## Sr2Mg3As2O2 (space group I4/mmm)
MACE-MPA-0 (machine-learned potential) results
lowest zone-centre optic mode frequency (negative when imaginary): 87.17 cm⁻¹

## NiPt6Si (space group P4/mmm)
GGA-PBEsol results
density: 18.43 g/cm3
mean nearest-neighbour (NN) spacing: 2.707 angstrom
a-axis lattice constant: 3.851 angstrom
lattice constant c: 7.635 angstrom
average distance from the Ni site to its 12 nearest neighbors: 2.721 angstrom

## ScInCd2Al2O8 (space group Pm), at p = 12 GPa
SevenNet-0 (machine-learned potential) results
mean atomic volume: 11.1 Å³ per atom

## cuprite (Cu2O)
LDA+U results
remark: without LO-TO splitting
ω_max(Γ): 672 cm⁻¹
measured: highest zone-centre phonon 605 cm⁻¹ (cuprite, single crystal, infrared reflectance with Kramers-Kronig transformation)

## Fe2AsI, 2D sheet, uniaxially strained in-plane by -0.5%, normal to a shortest lattice vector
HSE results
remark: doubtful: this k-mesh is coarse for a metal
workfunction: 5.35 eV

## ZrO2 (space group Pbcn)
GGA-PBE results
remark: without LO-TO splitting
ω_max(Γ): 742 cm⁻¹
measured: ZrO2 (monoclinic, P21/c): highest zone-centre phonon 757 cm⁻¹ (highest Raman-active mode, Raman spectroscopy)

## C, 2D sheet, -1.5% equibiaxial in-plane strain
LDA results
remark: doubtful
workfunction: 4.36 eV

## ZnIn2SnO6 (space group P-6m2), at p = 3 GPa
GGA-PBE results
a-axis lattice constant: 3.531 angstrom
lattice constant c: 11.93 angstrom
density: 6.570 g/cm3
mean nearest-neighbour (NN) spacing: 2.049 angstrom
d_min(Sn–first shell): 1.981 angstrom
distance from tin to the furthest atom in its first coordination sphere: 2.039 angstrom